At the hybrid DFT (HSE06) level, CuInI2 [I4/mcm, No. 140] shows an atomic volume of 32 Å³/atom.

At the r2SCAN+U level, RbMnCl3 [Pm-3m] shows a maximum local magnetic moment of 4.47 Bohr magnetons, a magnetization of 0.00 T and an energy gain of the FM state over the most stable alternative spin configuration of -39 meV per magnetic atom. Experimentally, RbMnCl3 (phase not stated) has an ordered moment of 3.9 μB (for Mn, 4.2 K, from (100)+(003)+(101) magnetic lines, neutron diffraction).

At the DFT (r2SCAN) level, YFe3Co2 [Cmmm, No. 65] shows a formation energy from the elements of -0.1 eV atom⁻¹.

At the PBE0 level, cubic barium zirconate [Pm-3m, No. 221] shows a computed bandgap energy of 5.5 eV. When it is measured, the band gap is 5.3 eV (cubic perovskite).

According to DFT (r2SCAN), Cs2ThPaF11 [Cm, No. 8] (spin polarization neglected) has an atomic volume of 21 Å³/atom.

At the r2SCAN+U fit to orders, mean field level, Ni7O8 [Fm-3m, No. 225] (transition: Néel) shows a mean-field T_N from exchange constants fitted to magnetic orderings of 426 K.

According to r2SCAN+rVV10, Hf5Sn2Te2S10 [C2/m, No. 12] has an atomic volume of 25 Å³/atom.

At the r2SCAN+rVV10 with independent particles and HSE06's gap level, BaBiO2I [Cmcm, No. 63] (gap: HSE06, wavelength: 589, thickness: 500) shows an ε∞ (IPA) of 4.50.

At the DFT (r2SCAN) level, ordered W0.5Mo0.5C [P-6m2, No. 187] shows a magnetic moment of 0.0 μB/atom.

According to DFT (r2SCAN), Cu5ScS4 [Pm, No. 6] has a calculated density of 5.08 g cm⁻³, a formation energy ΔEcp relative to the most competing phases of 49 meV per atom and an atomization energy per atom of 4.21 eV atom⁻¹.

According to DFT (r2SCAN), ThBC [Cmcm, No. 63] (spin polarization neglected) has a calculated density of 9.61 g cm⁻³, an atomization energy per atom of 7.11 eV atom⁻¹ and a total DOS at the Fermi energy of 0.54 per eV per atom. Measurements on ThBC (P4122) find a density of 9.47 g/cm³ (from unit cell).

According to DFT (r2SCAN), GeTa2Te4 [Cmce, No. 64] has an atomic volume of 28 Å³/atom.

At the DFT (r2SCAN) level, HgCdSiTe4 [I-4, No. 82] shows a computed bandgap energy of 1.4 eV.

According to DFT (r2SCAN), layered perovskite strontium orthotitanate has a formation energy from the elements of -3.4 eV atom⁻¹. When it is measured, the formation enthalpy is -2288 kJ/mol (298 K, Kubaschewski's thermochemical tables).

At the DFT-PBE level, InAlO3 [P63/mmc, No. 194] shows a computed minimum direct energy gap of 2.47 eV.

According to hybrid DFT (HSE06), CsCuZn2Se3 [Ama2, No. 40] has a formation energy from the elements of -0.8 eV atom⁻¹.

According to DFT (r2SCAN), Ac2AgO4 [I4/mmm, No. 139] has a computed bandgap energy of 0.0 eV.

At the DFT (r2SCAN) level, LiFeP [P4/nmm, No. 129] (spin polarization neglected) shows a formation energy from the elements of -0.5 eV atom⁻¹.

According to HSE06+D3, boron oxyfluoride (BOF) [Cmc21, No. 36] has an atomic volume of 13 Å³/atom.

At the r2SCAN+rVV10 level, Pb2ThKrO4 [P4/mmm, No. 123] shows a computed minimum direct energy gap of 2.60 eV.

According to r2SCAN+rVV10, CdFe2Se4 [I-4, No. 82] has a maximum local magnetic moment of 3.45 Bohr magnetons, a magnetization of 0.00 T and an energy gain of the FM state over the most stable alternative spin configuration of -480 meV per magnetic atom.

At the hybrid DFT (HSE06) level, natroxalate (sodium oxalate) shows a computed minimum direct energy gap of 5.19 eV.

According to r2SCAN+rVV10, copper oxysulfate (Cu2O(SO4)) [P-1, No. 2] has a magnetic moment of 0.0 μB/atom. In experiments on CuS0.5O2.5 (alloy, C2/m), the saturation moment per atom is 0.0575 μB (along b, 1.5 K, neutron diffraction).

According to DFT (r2SCAN), LiMn2BO4 [Pc, No. 7] has a calculated density of 4.04 g cm⁻³, a formation energy ΔEcp relative to the most competing phases of 35 meV per atom and an atomization energy per atom of 5.40 eV atom⁻¹.